DFT results

crystal	symmetry	system	functional	remark	result	experiment
Pd7Pb	Fm-3m	-	mBEEF	-	volume 16 Å³/atom	-
HfZr2NbSe8	#139	-	r2SCAN	-	formation energy -1.0 eV/atom	-
Ti2MnAu9	#123	-	r2SCAN	-	bulk modulus 141 GPa	-
Mg2Zn2S3Te	R3m	-	MACE-MPA-0+D3(BJ) (machine-learned potential)	-	volume 23 Å³/atom	-
NpAs	Fm-3m	-	HSE06	-	volume 25 Å³/atom	volume = 24.67 Å³/atom (diffraction)
Fe2IrB3	#155	-	LDA	doubtful: it includes the strain energy of another functional's geometry	formation energy -0.3 eV/atom	-
K2SnSeTe	#11	-	r2SCAN50	-	theoretical band gap 3.1 eV	-
Heusler MnNi2Sb	Fm-3m	+2% uniaxial strain along [001]	PET-OMat-S (machine-learned potential)	-	volume 14 Å³/atom	unstrained MnNi2Sb (Fm-3m): volume = 13.50 Å³/atom (diffraction)
AuAgZn2In2	#156	-	PET-OMat-S (machine-learned potential)	-	elastic constant C11 83.22 GPa; elastic constant C12 55.17 GPa; elastic constant C13 38.59 GPa; elastic constant C33 35.71 GPa; elastic constant C44 3.27 GPa	-
C6H4ClNO	#4	-	HSE06+D3(BJ)	-	theoretical band gap 1.9 eV	-
HgZn2Cd2STe4	P1	P1 order with 67% unlike pairs	LC-ωPBE	-	theoretical band gap 5.9 eV	-
VMo2TaSe8	#156	-	LDA	-	net magnetic moment 0.1 μB/atom	-